First-principles data

Within an optimally tuned hybrid (PBE-based, with a spin-orbit correction), InAl2P3 [P3m1, No. 156] is found to have a theoretical E_g^dir − E_g (optimally tuned hybrid) of 0.79 eV.
Within DFT-PBE, NdFe2SiC [Cmcm, No. 63] (no spin) is found to have a D_calc of 7.08 g/cm^3 and a density of states at the Fermi level of 0.86 per eV per atom.
anti-PbCl2-type Rb2S was studied in an optimally tuned hybrid with spin-orbit coupling, where its theoretical energy gap equals 4.31 eV.
zincblende FeN [F-43m, No. 216] was studied in DFT-PBEsol, where its formation energy from the elements equals -0.28 eV atom⁻¹.
YCr4Fe8 [I4/mmm, No. 139] was studied in DFT-PBEsol, where its net spin moment equals 0.68 Bohr magnetons per atom.
Within a learned potential, on a structure that the potential relaxed and DFT didn't, MgH10SO8 [P1, No. 1] is found to have an equilibrium volume V_0 from ML force field relaxation only (no DFT relaxation) of 8.27 Å³/atom and an energy relative to competing phases from a machine-learning potential, on a geometry optimized with the potential but not with DFT of 36 meV atom⁻¹.
Within DFT-r2SCAN, CsLu3As2Se2 [R-3m, No. 166] is found to have a formation energy from the elements of -1.81 eV atom⁻¹.
Within DFT-r2SCAN, HfTi2N2 [Immm, No. 71] is found to have a theoretical energy gap of 0.00 eV.
Within r²SCAN+rVV10, CaZnAs2 [Imm2, No. 44] is found to have a D_calc of 5.11 g/cm^3, a ΔE vs. competing phases of 34 meV atom⁻¹ and a cohesive energy per atom of 3.31 eV atom⁻¹.
Pb2TiTcO6 [C2/m, No. 12] was studied in DFT-HSE06, where its volume equals 12.3 Å³/atom.
Within r²SCAN+rVV10, BaFe2As2 [I4/mmm, No. 139] is found to have a maximum local magnetic moment of 2.88 Bohr magnetons, a net magnetization of 0.00 T and a lowest energy among non-FM spin configurations, referenced to FM of -271 meV per magnetic atom. Measurements on it find an ordered moment of 0.87 μB (for Fe).
LuRuRhSn [F-43m, No. 216] was studied in DFT-r2SCAN, where its volume equals 17.1 Å³/atom.
Within DFT-HSE06, TiTaN3 [Pnma] is found to have a theoretical E_g^dir of 1.70 eV.
Mn3Cl5F [P-1, No. 2] was studied in a learned potential, which relaxed it where DFT didn't, where its volume after relaxation with a machine-learning potential only equals 20.26 Å³/atom, its ΔE_f (MLIP-only relaxation) equals -1.862 eV atom⁻¹ and its MLIP hull distance at the MLIP-optimized geometry equals 57 meV atom⁻¹.
ZnBeSe2 [I-42d, No. 122] was studied in an optimally tuned hybrid with spin-orbit coupling, where its theoretical energy gap equals 4.04 eV.
LaCuSb2 [P4/nmm, No. 129] was studied in DFT-r2SCAN, where its bulk modulus equals 70 GPa.
LaThSb [P4/nmm, No. 129] was studied in r²SCAN+rVV10, where its volume equals 32.2 Å³/atom.
CeNi2Si2 [I4/mmm, No. 139] was studied in DFT-PBE, where its net spin moment equals 0.00 Bohr magnetons per atom.
Within DFT-HSE06, Mg2SnF6 [P-31m] is found to have a volume of 13.8 Å³/atom.
Within DFT-PBE, NaVN2 [R-3m] is found to have a formation energy from the elements of -0.54 eV atom⁻¹.
URuGe [Pnma, No. 62] was studied in DFT-r2SCAN (remark: the crystal is unstable), where its energy released on reaction with ice equals 3.40 eV per molecule.
BaGeF6 [R-3m] was studied in DFT-PBE, where its volume equals 14.6 Å³/atom. Measurements on it find a volume of 13.63 Å³/atom (diffraction).
La6CoSi3 [C2/m, No. 12] was studied in DFT-r2SCAN, where its theoretical energy gap equals 0.00 eV.
Within r²SCAN+U, CsFe2O4 [P-1, No. 2] is found to have a ΔE vs. competing phases of 66 meV atom⁻¹.
Within r²SCAN+U, KCr3O8 [C2/m, No. 12] is found to have a theoretical E_g^dir of 2.04 eV.
Within DFT-r2SCAN, ZnNi(CN)2 [P3m1, No. 156] is found to have a net spin moment of 0.00 Bohr magnetons per atom.
Within DFT-HSE06, CuO [P42/mmc, No. 131] is found to have a theoretical energy gap of 2.71 eV.
Within DFT-r2SCAN, Ti4Ni4Be2Si5 [I4/mmm, No. 139] is found to have a theoretical energy gap of 0.00 eV.
Within DFT-r2SCAN, U3Mn2FeGe3 [Imm2] (remark: the magnetic order is undecided) is found to have a maximum local magnetic moment of 3.85 Bohr magnetons, a net magnetization of 0.18 T and a spin polarization ratio at the Fermi energy (absolute value) of 82 %.
MnCl2 [Pnnm, No. 58] was studied in DFT-HSE06, where its theoretical energy gap equals 4.75 eV.
Within DFT-r2SCAN, SiPN3 [C2/c] is found to have a volume of 8.4 Å³/atom.
Within PBEsol with the coupling to phonons, Ca2PaSi6 [P-3m1, No. 164] is found to have a Sommerfeld coefficient of 24.04 mJ/(mol K²).